First-principles data

At the r2SCAN meta-GGA level, rhombohedral BaO3Ti (-3% uniaxial strain parallel to [0001]) shows a calculated energy gap of 2.53 eV. In experiments on unstrained BaO3Ti (P4mm), the band gap is 3.1 eV (single crystal). According to GGA-PBEsol, zinc-blende ZnS (F-43m) (+3% biaxial strain in the (001) plane) has a calculated energy gap of 1.86 eV. Experiment gives unstrained ZnS (sphalerite, F-43m) a band gap of 3.54 eV (298 K). According to TPSS, cubic HLi (Fm-3m) has a calculated energy gap of 3.36 eV. According to PW91, tetragonal Cu2NiRu (I4/mmm) has a calculated energy gap of 0.00 eV. At the GFN1-xTB (tight binding) level, tetragonal AlB3N4 (P-4m2) (-1.5% equibiaxial strain in (100)) shows a calculated energy gap of 2.35 eV. At the non-SCC DFTB (tight binding) level, c-BN (+1% equibiaxial strain in (111)) shows a calculated energy gap of 8.66 eV. When unstrained BN (cubic, F-43m) is measured, the band gap is 6.4 eV. At the GGA-PBEsol level, K2NiF4-type Cs2CdCl4 (I4/mmm) shows a calculated energy gap of 3.14 eV. Measurements on Cs2CdCl4 (Ruddlesden-Popper n=1, I4/mmm) find an optical gap of 4.91 eV (nanostructure, 11 nm, diffuse reflectance UV-vis). At the GGA-PBE level, B1 AgBr shows a calculated energy gap of 0.68 eV. Measurements on it find a band gap of 2.68 eV (4.2 K, analysis of the indirect optical absorption edge).